Cd2CoHgTe4 in Pmm2
functional: PBEsol
remark: doubtful: it relaxed to a cell whose proportions differ from the given one's by over 8%
max. atomic spin moment ms: 1.883 μ_B

ZrNb6Au in Amm2
functional: PET-MAD-S 1.6 (machine-learned potential)
modulus of rigidity (Hill average): 39.24 GPa
polycrystalline Young's modulus (Hill): 107.1 GPa
isotropic Poisson ratio (VRH): 0.364
longitudinal wave speed cL in a polycrystal: 4.407 km s⁻¹
polycrystalline shear wave velocity: 2.036 km s⁻¹
θD from elastic constants: 258.0 K

K4AuCuAsP in Cm, at 2 GPa
functional: HSE06
effective mass of electrons: 0.35 m0

In5AlAs3Sb3 in Amm2
functional: r2SCAN
remark: doubtful: this method may have relaxed the cell to another structure than the given one
DOS within ~0.4 eV of EF: 0.341 states/eV per atom

Cd7HgSe7Te in P3m1
functional: r2SCAN
E_f: -0.7 eV/atom

BaAuZn2Pb in I4mm, on the lattice of BaAuZn2Ge
functional: PBEsol
calculated E_gap: 0.0 eV

Zr2TiCo3Cu6 in Fmmm, -1.6% biaxial strain in the (001) plane
functional: PET-OMat-S (machine-learned potential)
average volume per atom: 13 Å³/atom

La4IrO7 in C2/m, at 8 GPa
functional: vdW-DF-cx
DOS within ~0.4 eV of EF: 0.240 states/eV per atom

Sc2Te3 in Fddd
functional: vdW-DF3-opt2
average volume per atom: 29 Å³/atom
experiment: volume = 29.41 Å³/atom (298 K, diffraction)

LiLuNiPb in F-43m
functional: LAK
average volume per atom: 18 Å³/atom

Co3CuAl4 in P3m1
functional: v2-sregTM
net magnetic moment μ: 0.5 Bohr magnetons per atom

RuCuAl2 in P4/mmm
functional: PET-OMat-S (machine-learned potential)
remark: without LO-TO splitting
highest optical phonon frequency at Γ: 412 cm⁻¹

LiNbO3-type ZnSnO3, +1.5% biaxial strain in the (11-20) plane
functional: GLLB-SC
directionally averaged hole effective mass (harmonic mean): 2.184 m0

Ba2Li6In in P-3m1, +3% uniaxial strain along [0001]
functional: PBEsol
remark: doubtful: the k-mesh, or the interpolation on it, may be too coarse
DOS within ~0.2 eV of EF: 0.571 states/eV per atom
strain energy Es: 0.830 meV atom⁻¹
σ (uniaxial, tension positive): 0.492 GPa

Ba4Sr3MgGe4 in Pm
functional: HSE06
mean distance between the Ge site and its first-shell neighbors: 3.373 Å

Ba4Sn2Bi5 in P2/m
functional: r2SCAN+SOC
remark: doubtful: it includes the strain energy of another functional's geometry
E_f: -0.8 eV/atom

K2Ti4O9 in C2/m
functional: PBEsol
average volume per atom: 13 Å³/atom

TiRuNi3Ga3 in Amm2
functional: MACE-MPA-0 (machine-learned potential)
E_f: -0.4 eV/atom

C6H6O4 in P21
functional: HSE06+D3
calculated E_gap: 4.8 eV

BaIrIn2 in Cmcm
functional: LDA
average volume per atom: 24 Å³/atom
experiment: volume = 25.71 Å³/atom (diffraction)

Rb4NiO4 in C2/m
functional: PBEsol
average volume per atom: 20 Å³/atom

rock-salt ZnSe, at 8 GPa
functional: AM05
DOS within ~0.2 eV of EF: 0.328 states/eV per atom
average electron speed at the Fermi level: 5.162 10⁵ m/s

PbMoSe4 in P-1
functional: PBEsol
remark: without LO-TO splitting
highest optical phonon frequency at Γ: 317 cm⁻¹

Li2HgGeS2Se2 in Fmm2, -2% biaxial strain in the (001) plane
functional: SCAN+rVV10
remark: doubtful
directionally averaged hole effective mass (harmonic mean): 1.012 m0